Q: What does WC give for AlNi2O4 (I41/amd)?
A: The electronic density of states near the Fermi level (within about 0.4 eV) is 0.583 states/eV per atom, the spin polarisation in the vicinity of the Fermi level is 58.61 % and the largest local magnetic moment (spin contribution) is 1.195 μB.

Q: What does optB88-vdW give for neutral S_i in ordered PtS0.5Se1.5 (P3m1) (supercell of 24 atoms) (remark: doubtful: the average over energy may be far from the value at the Fermi level itself, and can even change the other way)?
A: The electronic density of states near the Fermi level (within about 0.4 eV) is 0.193 states/eV per atom.

Task: estimate the r2SCAN meta-GGA result for RuN2 (Pnnm).
Answer: electronic density of states near the Fermi level (within about 0.4 eV) 0.446 states/eV per atom

Task: estimate the HSE12s result for neutral V_Ti (14-fold site) in Ti4N (Cmmm) (supercell of 30 atoms).
Answer: electronic density of states near the Fermi level (within about 0.4 eV) 0.516 states/eV per atom

Q: What does HSE06 hybrid DFT give for Zr substituting for Hf (6-fold site) in Hf10VSnSb4 (C2) (1 in 20)?
A: The electronic density of states near the Fermi level (within about 0.4 eV) is 0.581 states/eV per atom.

Task: estimate the r2SCAN meta-GGA result for neutral La_Al in Al2Pt3La (Cmcm) (supercell of 24 atoms).
Answer: electronic density of states near the Fermi level (within about 0.4 eV) 0.436 states/eV per atom

Task: estimate the HISS result for neutral H_i in Zr3SeTe5 (P3m1) (supercell of 36 atoms).
Answer: electronic density of states near the Fermi level (within about 0.4 eV) 0.151 states/eV per atom

Q: What does HSE03 give for Cd_Ga in SnGaPt4 (P4/mmm) (substituted fraction x = 1/4)?
A: The electronic density of states near the Fermi level (within about 0.4 eV) is 0.300 states/eV per atom.

Q: What does HSE03 give for Cr2As (P4/nmm) (remark: doubtful: the run may have ended in a false, metastable or unconverged electronic or spin state)?
A: The electronic density of states near the Fermi level (within about 0.4 eV) is 0.486 states/eV per atom, the spin polarisation in the vicinity of the Fermi level is 37.91 % and the largest local magnetic moment (spin contribution) is 3.682 μB.
As measured, it has an ordered moment of 0.4 μB (for Cr, neutron diffraction).

Task: estimate the HISS result for FeMn3Si4 (R3).
Answer: electronic density of states near the Fermi level (within about 0.4 eV) 0.249 states/eV per atom, spin polarisation in the vicinity of the Fermi level -26.47 % and largest local magnetic moment (spin contribution) 3.028 μB

Task: estimate the DFT-LDA result for Ge substituting for Au in L10 AuCu (P4/mmm) (25% Ge).
Answer: electronic density of states near the Fermi level (within about 0.4 eV) 0.319 states/eV per atom

Task: estimate the v2-sregTM result for O substituting for N in LaIrSiN (P4/nmm) (1 in 8).
Answer: electronic density of states near the Fermi level (within about 0.4 eV) 0.312 states/eV per atom

Task: estimate the r2SCAN meta-GGA result for neutral C_S in SnNb4C2S (P-6m2) (supercell of 32 atoms).
Answer: electronic density of states near the Fermi level (within about 0.4 eV) 0.430 states/eV per atom

Q: What does r2SCAN+SOC give for Ru_Pt in fluorite-type Sn2Pt (substituted fraction x = 1/8) (remark: doubtful)?
A: The electronic density of states near the Fermi level (within about 0.4 eV) is 0.282 states/eV per atom.

Task: estimate the HSE06 hybrid DFT result for In_Au in AuNi2Se3 (P-3m1) (substituted fraction x = 1/6).
Answer: electronic density of states near the Fermi level (within about 0.4 eV) 0.160 states/eV per atom

Q: What does HSE06 hybrid DFT give for Ir2Y (P63/mmc)?
A: The electronic density of states near the Fermi level (within about 0.4 eV) is 0.394 states/eV per atom.

Task: estimate the DFT-LDA result for Ge_Sb in InCa3NSb2 (Immm) (substituted fraction x = 1/10).
Answer: electronic density of states near the Fermi level (within about 0.4 eV) 0.288 states/eV per atom

Task: estimate the HSE06 hybrid DFT result for a neutral Sb vacancy in Nb2CSb (R-3m) (28-atom cell).
Answer: electronic density of states near the Fermi level (within about 0.4 eV) 0.538 states/eV per atom

Q: What does HLE17 give for neutral V_Al (next to 6 Ni) in Al2CuNi3Hf2 (P3m1) (supercell of 32 atoms)?
A: The electronic density of states near the Fermi level (within about 0.4 eV) is 0.665 states/eV per atom.

Task: estimate the HSE06 hybrid DFT result for Cu_Fe in L21 AlFeCo2 (with 25% copper).
Answer: electronic density of states near the Fermi level (within about 0.4 eV) 0.216 states/eV per atom, spin polarisation in the vicinity of the Fermi level 13.31 %, M_tot per cell 19 μB and largest local magnetic moment (spin contribution) 3.190 μB

Task: estimate the HSE06 hybrid DFT result for La_Eu in cubic perovskite EuCsF3 (substituted fraction x = 1/8) (remark: doubtful).
Answer: electronic density of states near the Fermi level (within about 0.4 eV) 0.061 states/eV per atom and spin polarisation in the vicinity of the Fermi level 4.48 %

Q: What does TM give for Ag_Fe (site 3 of 4) in Pt2CoFe9 (P4/mmm) (substituted fraction x = 1/18)?
A: The electronic density of states near the Fermi level (within about 0.4 eV) is 0.681 states/eV per atom, the spin polarisation in the vicinity of the Fermi level is -44.09 %, the M_tot per cell is 51.13 μB and the largest local magnetic moment (spin contribution) is 2.899 μB.

Q: What does DFT (PBEsol) give for Pd_Rh (9-fold site) in Ga6Rh4Y (P-6m2) (substituted fraction x = 1/12)?
A: The electronic density of states near the Fermi level (within about 0.4 eV) is 0.392 states/eV per atom.

Task: estimate the r2SCAN+D3(BJ)-ATM result for Si_As in Sc4AsTe3 (Cmmm) (substituted fraction x = 1/4).
Answer: electronic density of states near the Fermi level (within about 0.4 eV) 0.534 states/eV per atom

Task: estimate the DFT (PBEsol) result for Mo4V19ZrSi8 (I-4m2).
Answer: electronic density of states near the Fermi level (within about 0.4 eV) 1.075 states/eV per atom

Q: What does HSEsol give for neutral V_Cu in CuCo4 (I4/mmm) (supercell of 25 atoms) (remark: doubtful: the cells may be in different spin or electronic states, so their differences needn't come from the stated change)?
A: The electronic density of states near the Fermi level (within about 0.4 eV) is 0.313 states/eV per atom, the spin polarisation in the vicinity of the Fermi level is -36.80 %, the M_tot per cell is 38.4 μB and the largest local magnetic moment (spin contribution) is 2.103 μB.

Q: What does r2SCAN meta-GGA give for As_Al in L21 AlRu2Nb (substituted fraction x = 1/8)?
A: The electronic density of states near the Fermi level (within about 0.4 eV) is 0.553 states/eV per atom.

Task: estimate the HISS result for a neutral H interstitial in Sc3Zn2Ga (P4/mmm) (24-atom cell).
Answer: electronic density of states near the Fermi level (within about 0.4 eV) 0.417 states/eV per atom

Q: What does HLE17 give for AgY4 (I4/m)?
A: The electronic density of states near the Fermi level (within about 0.4 eV) is 1.428 states/eV per atom.

Task: estimate the DFT (PBEsol) result for TiWNb2O8 (Cmmm).
Answer: electronic density of states near the Fermi level (within about 0.4 eV) 0.491 states/eV per atom, Hill shear modulus 98.89 GPa, VRH Young's modulus 262.9 GPa, ν (Hill average) 0.330, polycrystalline longitudinal sound velocity 7.598 km s⁻¹ and S-wave velocity of the polycrystalline material 3.832 km s⁻¹

Q: What does DFT (PBEsol) give for neutral In_Ti in InIr2Ti2 (P4/mbm) (supercell of 30 atoms)?
A: The electronic density of states near the Fermi level (within about 0.4 eV) is 0.619 states/eV per atom.

Q: What does DFT (PBEsol) give for Ge_Si in SnPd5Si (P4/mmm) (substituted fraction x = 1/4)?
A: The electronic density of states near the Fermi level (within about 0.4 eV) is 0.205 states/eV per atom.